According to B3LYP, MgPbP2 in I-42d has a theoretical energy gap of 1.24 eV.
According to N12, a (110)-oriented surface of LaIr<sub>2</sub>Al<sub>3</sub> in Cmcm, No. 63 (18.5 Å film) has a theoretical energy gap of 0.00 eV.
At the v2-sregTM level, a (100)-oriented surface of Sr<sub>2</sub>Sb<sub>2</sub>Te in I4/mmm, No. 139 (8.6 Å film) shows a theoretical energy gap of 0.51 eV.
According to HSEsol, a (10-10)-oriented surface of ScPtNiGa in P6<sub>3</sub>mc, No. 186 (14.4 Å film) has a theoretical energy gap of 0.00 eV.
At the HISS level, a (100)-oriented surface of BaMg<sub>2</sub>AgZn in I4mm, No. 107 (4.6 Å film) shows a theoretical energy gap of 0.00 eV.
According to HSE06, a thin (110)-oriented layer of MgZrZn<sub>2</sub> (about 9 Å thick, with Ag for the outermost Mg) has a theoretical energy gap of 0.00 eV.
According to r2SCAN, a (110)-oriented surface of Ta<sub>4</sub>Ru<sub>5</sub>Zn in P4/mmm, No. 123 (8.9 Å film) has a theoretical energy gap of 0.00 eV.
At the HSE12 level, TlAsS<sub>2</sub> in P-1, No. 2 shows a theoretical energy gap of 1.83 eV. As measured, TlAsS2 (lorandite, P21/c) has a band gap of 1.8 eV.
At the HSE06 level, a (110)-oriented surface of VMnAl<sub>2</sub> in F-43m, No. 216 (8.3 Å film) (remark: doubtful) shows a theoretical energy gap of 0.00 eV.
At the HSE06 level, Pt<sub>6</sub>AgAu<sub>3</sub>Cu<sub>4</sub> in P1, No. 1 shows a theoretical energy gap of 0.00 eV.
According to HSE06, the (110) surface of AuAgSb in F-43m (18.2 Å film) has a theoretical energy gap of 0.00 eV.
According to sX-LDA, a (010)-oriented surface of ordered Mg<sub>0.5</sub>Hg<sub>0.5</sub>S in Cm, No. 8 (8.2 Å film) has a theoretical energy gap of 2.44 eV.
At the r2SCAN level, Cs<sub>2</sub>Sb<sub>2</sub>Al<sub>2</sub>O<sub>7</sub> in P-3m1, No. 164 shows a theoretical energy gap of 4.02 eV.
At the AM05 level, a (100)-oriented surface of CaMg<sub>5</sub>Ag<sub>2</sub> in Immm, No. 71 (5.4 Å film) shows a theoretical energy gap of 0.00 eV.
According to r²SCAN+D4, a (11-20)-oriented surface of Ac<sub>2</sub>S<sub>2</sub>Te in P-3m1, No. 164 (9.7 Å film) has a theoretical energy gap of 2.29 eV.
At the optPBE-vdW level, SrMg<sub>2</sub>Ti<sub>2</sub>O<sub>7</sub> in Cm, No. 8 shows a theoretical energy gap of 1.08 eV.
At the r2SCAN level, NiAu<sub>2</sub>Sb<sub>6</sub> in P-31m, No. 162 shows a theoretical energy gap of 0.00 eV.
At the PBEsol level, MnAlB in P2/m, No. 10 shows a theoretical energy gap of 0.00 eV.
According to r2SCAN, a (10-10)-oriented surface of Al<sub>3</sub>AsSb<sub>2</sub> in P6<sub>3</sub>mc, No. 186 (11.0 Å film) has a theoretical energy gap of 1.07 eV.
According to HSE06, a (110)-oriented surface of BaCaCdAsBi in Cmc2<sub>1</sub>, No. 36 (8.9 Å film) has a theoretical energy gap of 1.19 eV.
According to r2SCAN, Ag<sub>2</sub>CuSbTe<sub>4</sub> in I-42m, No. 121 has a theoretical energy gap of 0.00 eV.
At the PBEsol level, Ba<sub>3</sub>HfZrO<sub>7</sub> in Cmcm, No. 63 shows a theoretical energy gap of 3.33 eV.
According to HSE06, the (100) surface of SrMnGe in P4/nmm (6.0 Å film) has a theoretical energy gap of 0.00 eV.
According to r²SCAN+D3(BJ), a sheet of Ca2HgBr6 in C2/m (3 layers) has a theoretical energy gap of 2.52 eV.
According to r2SCAN, a (10-11)-oriented surface of VW<sub>8</sub>Mo<sub>4</sub> in R-3m, No. 166 (3.8 Å film) has a theoretical energy gap of 0.00 eV.
According to r2SCAN, a (100)-oriented surface of Hg<sub>2</sub>ZnS<sub>3</sub> in Cmc2<sub>1</sub>, No. 36 (12.1 Å film) has a theoretical energy gap of 1.36 eV.
According to HISS, Pt<sub>6</sub>Ag<sub>2</sub>Zn in Fmmm, No. 69 has a theoretical energy gap of 0.00 eV.
According to HSE06, a (010)-oriented surface of HgZn<sub>2</sub>Te<sub>3</sub> in Cc, No. 9 (19.8 Å film) has a theoretical energy gap of 1.68 eV.
According to HSE06, the (101) surface of GdNbO4 in I41/a (14.2 Å film) (remark: doubtful: the cells may differ in a second way, such as a distortion that only some of them made, so their differences needn't come from the stated change) has a theoretical energy gap of 5.17 eV. Measurements on GdNbO4 (C2/c) find an optical gap of 4.93 eV (from a fit that allows for excitons, at an unstated temperature, by diffuse reflectance, on a powder).
According to PBEsol, a thin (001)-oriented layer of SrCa<sub>4</sub>Au<sub>2</sub> (about 8 Å thick (on the ordered crystal's own axes)) has a theoretical energy gap of 0.00 eV.
At the HSEsol level, the (010) surface of InAl3AsSb3 in Cm (10.8 Å film) shows a theoretical energy gap of 1.11 eV.
At the optPBE-vdW level, TiWSi4 in C2/m shows a theoretical energy gap of 0.00 eV.